Within MACE-MPA-0 (machine-learned potential), Nb2TiHfN4 (Pmm2) is found to have a bulk modulus of 300 GPa.
Within PBE, a two-dimensional crystal of ZrTiPTe2 (εyy = +4.8%, other strain components zero, y in-plane and ⊥ shortest lattice vector) is found to have a N(E) within ~0.2 eV of EF of 0.440 states/eV per atom, a strain energy of 18.23 meV atom⁻¹ and a uniaxial stress (tension positive) of 4.920 N/m.
Within PET-MAD-S 1.6 (machine-learned potential), WMoN2 (P-3m1) (remark: doubtful: the cells may differ in a second way, such as a distortion that only some of them made, so their differences needn't come from the stated change) is found to have a mean atomic volume of 10.0 Å³ per atom.
Within PET-MAD-S 1.6 (machine-learned potential), rutile iridium oxide ((110)-plane biaxial strain: +2%, cell clamped out of plane) is found to have a strain energy of 18.54 meV atom⁻¹ and an average of the two in-plane principal stresses (tension taken as positive) of 12.71 GPa.
Sn7Cu3Ni4 (P3m1) was studied in MACE-MPA-0 (machine-learned potential), where its ΔEf equals 0.22 eV/atom.
Within MACE-MPA-0+D3(BJ) (machine-learned potential), orthorhombic barium bromide (Pnma) is found to have a mean atomic volume of 33.7 Å³ per atom. When it is measured, the volume is 33.90 Å³/atom (diffraction).
Within LDA, GeBi2Sb2Se7 (P3m1) (remark: doubtful: the gap is so narrow that the bands may be crossed or inverted) is found to have a calculated Eg of 0.03 eV.
Al2LuYO6 (P-3m1) (ε_biax = +1.6% in the (0001) plane) was studied in LDA (remark: doubtful), where its electron effective mass m* equals 0.37 mₑ.
In5Ag4Au3 (Cm) was studied in r2SCAN, where its ΔEf equals -0.09 eV/atom.
Ag2Nb3S6Te (Amm2) (+3% biaxial strain in the (001) plane) was studied in PBEsol, where its mean atomic volume equals 19.7 Å³ per atom.
Within GLLB-SC, Sc2Ge2Te5 (P-3m1) (at a pressure of 4 GPa) is found to have an electron effective mass m* of 0.43 mₑ.
Sn3Pb2BaO9 (P4/mmm) was studied in optB88-vdW (remark: doubtful: the gap is so narrow that the bands may be inverted), where its direction-averaged hole mass mh (harmonic mean) equals 1.716 mₑ.
Within AM05, CrNiTe2 (P-3m1) is found to have a N(E) within ~0.2 eV of EF of 0.665 states/eV per atom, an average band velocity magnitude at EF of 3.876 10⁵ m/s, a spin polarisation of the electronic states near the Fermi level of 34.91 % and a maximum site-projected spin moment of 2.738 μB.
AlGaAg2O4 (P-3m1) was studied in MACE-MPA-0 (machine-learned potential) (remark: without LO-TO splitting), where its ω_max(Γ) equals 656 cm⁻¹.
Within LDA, rock-salt silver fluoride (Fm-3m) is found to have an average band velocity magnitude at EF of 2.225 10⁵ m/s.
Within PBEsol, mercury sulfide (P63mc) (applied [11-20]–[1-100] shear of +2.25%) is found to have a calculated Eg of 0.00 eV. When unstrained HgS (P3121) is measured, the band gap is 2.0 eV (red form).
Within PBE, NbN (Fm-3m) is found to have a ΔEf of -0.98 eV/atom. Measurements on NbN (ε, hexagonal, P63/mmc) find a formation enthalpy of -234 kJ/mol, or -1.21 eV/atom.
BiSb3Se2Te4 (R3m) (ε_biax = -3% in the (0001) plane) was studied in PET-OMat-S+D3(BJ) (machine-learned potential), where its mean atomic volume equals 29.6 Å³ per atom.
Al6CuIr (P-6m2) (at a pressure of 10 GPa) was studied in PBE, where its N(E) within ~0.2 eV of EF equals 0.312 states/eV per atom.
Within PBE, ZrTa (P-3m1) is found to have a lowest optical phonon frequency at Γ (imaginary shown as negative) of -85.24 cm⁻¹.
rock-salt TiN (Fm-3m) (-1.5% biaxial strain in the (001) plane) was studied in GFN1-xTB (tight binding), where its mean atomic volume equals 9.0 Å³ per atom. Experiment gives unstrained TiN (Fm-3m) a volume of 9.49 Å³/atom (diffraction).
β-tantalum (P42/mnm) (-3% axial strain in the [001] direction) was studied in PBEsol, where its unit cell dimension a equals 10.23 Å, its lattice parameter c equals 5.122 Å, its calculated density equals 16.82 g/cm³, its average distance from each atom to its closest neighbor equals 2.694 Å, its smallest first-neighbour distance of tantalum equals 2.557 Å and its longest Ta–neighbour distance in the first coordination sphere equals 3.335 Å. When unstrained Ta (β, P42/mnm) is measured, a = 10.194, c = 5.313 Å and the density is 16.326 g/cm³.
Within LDA, B2 MgAu is found to have a ΔEf of -0.63 eV/atom.
CaZn2As2 (P-3m1) was studied in B3LYP, where its calculated Eg^dir equals 1.524 eV.
Within PBE+U, CrMoO3F2 (P21/m) is found to have a unit cell dimension a of 3.717 Å, a b of 10.02 Å, a lattice parameter c of 5.438 Å and a ∠(a, c) of the conventional cell of 106.4 degrees.
Within PBE, plattnerite (lead dioxide) is found to have a unit cell dimension a of 5.082 Å, a lattice parameter c of 3.448 Å, a calculated density of 8.919 g/cm³ and an average distance from each atom to its closest neighbor of 2.209 Å. When it is measured, a = 4.958, c = 3.388 Å (rutile) and the density is 9.375 g/cm³ (β, single crystal).
Co2LaB2 (I4/mmm) was studied in PBEsol, where its mean atomic volume equals 12.9 Å³ per atom.
Within WC+SOC, LuFe2Si2 (I4/mmm) is found to have a N(E) within ~0.2 eV of EF of 0.902 states/eV per atom.
Within PBEsol+D3, hcp gold (P63/mmc) (ε_biax = -0.5% in the (11-20) plane) (remark: doubtful) is found to have a N(E) within ~0.2 eV of EF of 0.319 states/eV per atom.
A sheet of MoO3 (-1.5% biaxial strain in its plane) was studied in PBE, where its ionisation energy equals 8.40 eV.
Sn3Ta3C4Ge2 (P3m1) was studied in rev-vdW-DF2, where its ΔEf equals 0.49 eV/atom.
α-aluminum (at a pressure of 3 GPa) was studied in r2SCAN+D4, where its mean atomic volume equals 15.2 Å³ per atom. Experimentally, Al (Fm-3m) at ambient pressure has a volume of 16.41 Å³/atom (diffraction).